Pt3Bi2Se2 (platinum bismuth selenide) in C2/m / r²SCAN / mean atomic volume 23.1 Å³ per atom
SrCd2P2 (strontium cadmium phosphide) in P-3m1 / HSE06 with spin-orbit coupling where it matters, averaged at 300 K, over all directions / average hole effective mass (HSE06) 0.47 mₑ
Mg16Sn15AsO48 in R3 / r²SCANh / formation energy -2.27 eV per atom
Sc4P3Te in R-3m / r²SCAN+rVV10 / mean atomic volume 20.1 Å³ per atom
pyroxene SrMnGe2O6 / HSE / net magnetization 0.00 μB/atom
MgPd8H6 (magnesium palladium hydride) in P-1 / r²SCAN / formation energy -0.19 eV per atom
Hf4NiGe4 (hafnium nickel germanide) in C2/m, (112) surface plane, no spin / r²SCAN / vacuum work function 4.30 eV
thorite (ThSiO4) / r²SCAN / theoretical smallest direct gap 5.69 eV
intermetallic Y2NiGaSn5 in Amm2 / r²SCAN / formation energy -0.48 eV per atom
Ag2CuGeSe4 in I-42m, neutral Ag vacancy / r²SCAN+rVV10 / ΔM_tot per vacancy 0.00 μ_B
Ti5C4N in R-3m / r²SCAN / shear elastic modulus 206 GPa / E-modulus 492 GPa
BaZnGeSe4 in Ama2 / r²SCAN / net magnetization 0.00 μB/atom
Zr7Pt3 in P63mc / r²SCAN / theoretical band gap 0.00 eV
AlVO3 (aluminum vanadium oxide) in R-3, (-111) surface plane / r²SCAN+U+rVV10 / ionization potential (IP) 4.81 eV
Mn6FeZnN2 (manganese iron zinc nitride) in P4/mmm / r²SCAN (remark: the magnetic order is undecided) / maximum atomic magnetic moment μ_max 3.09 μ_B / spontaneous magnetization 1.59 T / magnitude of the spin polarization at the Fermi level 13 % / lowest energy among non-FM spin configurations, referenced to FM -13 meV per magnetic atom
ordered In0.5GaAl0.5O3 in C2/c / r²SCAN / elongation ratio of the Wulff shape 1.05 / flatness of the equilibrium crystal habit 1.12 / relative area of the most exposed facet family in the Wulff construction 28 % / weighted surface energy of the Wulff shape 1.183 J/m2 / energy of formation for a particle 5 nanometres in size -2.189 eV per atom / ECS sphericity 0.92
Ga3BN4 in Cm / G0W0@r²SCAN / theoretical G0W0 band gap 3.99 eV
ordered Hg0.25Cd0.75O in Pm-3m / r²SCAN / mean atomic volume 13.4 Å³ per atom
TaTeS in P2/m / r²SCAN / formation energy -0.78 eV per atom
intermetallic SrAg9Ga2(210) surface in I4_1/amd / r²SCAN / ΔE_O* (r2SCAN) -0.591 eV / r2SCAN Ead(OOH) 2.25 eV / ΔE(O*) − ΔE(OOH*) computed with r2SCAN -2.84 eV
MgFe2Ti2Sn(PO4)6 in R3 / r²SCAN+U / shear elastic modulus 53 GPa / E-modulus 139 GPa
NaBC in P6_3/mmc / r²SCAN+rVV10 / formation energy -0.14 eV per atom
BiPtSe (bismuth platinum selenide) in P2_13, (110) surface plane / RPBE / E_surf 0.38 J/m2
La16IrSi11 (lanthanum iridium silicide) in P-4, (110) surface plane / r²SCAN / vacuum work function 3.01 eV
Sr3Ga2O6 (strontium gallium oxide) in I4/mmm / an optimally tuned hybrid (PBE-based, with a spin-orbit correction) / theoretical energy difference ΔEg between the smallest direct and fundamental band gaps using the optimally tuned (OT) hybrid 0.68 eV
Y2GaSi in Amm2 / r²SCAN / formation energy -0.86 eV per atom
Ba3Lu4O9 (barium lutetium oxide) in R32 / HSE / theoretical smallest direct gap 4.70 eV [lab value: Ba3Lu4O9 (R3): band gap 5.64 eV (powder, diffuse reflectance)]
SnTe in Pnma, interstitial Sn / a hydrogen-like model (on r²SCAN+rVV10's band mass) (remark: a hydrogen-like estimate) / donor ionisation energy EC − ED calculated with DD-RSH-CAM 0.00 eV / DD-RSH-CAM energy separation between the deepest defect level and the nearer of the VBM and CBM 0.01 eV
Co3Si (cobalt silicide) in P6_3/mmc, (0001) surface plane / r²SCAN / vacuum work function 4.95 eV
Zn2(BO3)(OH) in P21, (001) surface / DD-RSH-CAM, as a correction to r²SCAN+rVV10 (remark: about 1.3 eV less on a face of like energy) / electron affinity χ calculated with DD-RSH-CAM 2.18 eV / DD-RSH-CAM ionization energy (IE) of the lowest-energy facet 9.77 eV
olivine-type MgAl2S4 / HSE / theoretical band gap 4.04 eV [lab value: band gap 4.33 eV (single crystal, 13 K, optical absorption)]
KNaPrNbO5 in P4/nmm / r²SCAN / mean atomic volume 15.3 Å³ per atom